First-principles data

We ran LDA (VWN) on rock-salt AlAs and found that its density of states within about 0.2 eV of the Fermi level is 0.406 states/eV per atom and its mean Fermi velocity is 7.399 10⁵ m/s.
When the (101) surface of MnSn2 (space group I4/mcm) (8.2 Å film) is calculated with GGA-PBE, the density of states within about 0.2 eV of the Fermi level is 0.641 states/eV per atom, the spin polarisation near the Fermi level is -22.37 % and the largest spin moment on one atom is 3.307 μB.
When a (110) slab of HfNTi (space group No. 31) (8.0 Å film) is calculated with GGA-PBE, the density of states within about 0.2 eV of the Fermi level is 1.038 states/eV per atom.
When a (111) slab of CaF2-type CoSi2 (12.3 Å film) is calculated with AM05, the density of states within about 0.2 eV of the Fermi level is 0.523 states/eV per atom.
When a (111) slab of β-MgPd3 (9.0 Å film) is calculated with WC, the density of states within about 0.2 eV of the Fermi level is 0.911 states/eV per atom.
We ran GGA-PBEsol on a (10-10) slab of FePt (space group No. 166) (3.9 Å film) and found that its density of states within about 0.2 eV of the Fermi level is 0.974 states/eV per atom, its spin polarisation near the Fermi level is -53.31 % and its largest spin moment on one atom is 3.096 μB.
When β-BFe (space group No. 62) is calculated with GGA-PBE, the density of states within about 0.2 eV of the Fermi level is 0.797 states/eV per atom, the spin polarisation near the Fermi level is -69.97 % and the largest spin moment on one atom is 1.258 μB. Experimentally, BFe (Pnma) has an ordered moment of 1.1 μB (for Fe, 4 K, magnetisation).
When O2V(R) is calculated with rev-vdW-DF2, the density of states within about 0.2 eV of the Fermi level is 0.533 states/eV per atom, the spin polarisation near the Fermi level is 92.58 % and the largest spin moment on one atom is 1.033 μB.
We ran r²SCAN on a (001) slab of SeTi (space group No. 62) (9.3 Å film) and found that its density of states within about 0.2 eV of the Fermi level is 1.352 states/eV per atom.
When a (10-10) film of AuCuSn2 (about 7 Å thick) is calculated with GGA-PBEsol (remark: doubtful), the density of states within about 0.2 eV of the Fermi level is 0.531 states/eV per atom.
We ran vdW-DF on the (100) surface of TaVO4 (space group Cmmm) (6.6 Å film) and found that its density of states within about 0.2 eV of the Fermi level is 0.278 states/eV per atom, its spin polarisation near the Fermi level is 43.88 % and its largest spin moment on one atom is 1.506 μB.
We ran GGA-PBEsol on W2GeSi3 (space group Amm2) and found that its density of states within about 0.2 eV of the Fermi level is 0.128 states/eV per atom.
When the (001) surface of FeB-type TiSi (space group Pnma) (9.9 Å film) is calculated with r2SCAN+rVV10, the density of states within about 0.2 eV of the Fermi level is 0.772 states/eV per atom.
When a (110) slab of Ge2MoSi2Ti (space group No. 22) (6.3 Å film) is calculated with DFT-LDA, the density of states within about 0.2 eV of the Fermi level is 0.672 states/eV per atom.
When a (001) slab of PtSn4 (space group No. 68) (6.5 Å film) is calculated with r²SCAN, the density of states within about 0.2 eV of the Fermi level is 0.477 states/eV per atom.
When the (11-20) surface of SrAlGe (space group P-6m2) (10.7 Å film) is calculated with r²SCAN, the density of states within about 0.2 eV of the Fermi level is 0.403 states/eV per atom.
We ran MS2 on C40 Ge2Ta and found that its density of states within about 0.2 eV of the Fermi level is 0.384 states/eV per atom.
When the (100) surface of PtPdGeSi (space group Pmn21) (5.4 Å film) is calculated with GGA-PBEsol, the density of states within about 0.2 eV of the Fermi level is 0.482 states/eV per atom.
When a two-dimensional (2D) nanosheet of MoTe4W (space group No. 31) (3 layers) is calculated with r²SCAN, the density of states within about 0.2 eV of the Fermi level is 0.199 states/eV per atom.
We ran r²SCAN on SnMoS2Se2 (space group Cm) and found that its density of states within about 0.2 eV of the Fermi level is 0.335 states/eV per atom.
We ran r²SCAN on a (110) slab of B2 AlCo (4.0 Å film) and found that its density of states within about 0.2 eV of the Fermi level is 1.235 states/eV per atom.
When the (110) surface of MnPtSb (space group F-43m) (11.0 Å film) is calculated with DFT-LDA, the density of states within about 0.2 eV of the Fermi level is 0.330 states/eV per atom, the spin polarisation near the Fermi level is 76.14 % and the largest spin moment on one atom is 3.949 μB.
When GeSn (space group No. 194) is calculated with DFT-LDA (remark: doubtful), the density of states within about 0.2 eV of the Fermi level is 0.501 states/eV per atom.
When a (100) slab of Ag3Pd (space group No. 139) (8.2 Å film) is calculated with GGA-PBE, the density of states within about 0.2 eV of the Fermi level is 0.288 states/eV per atom.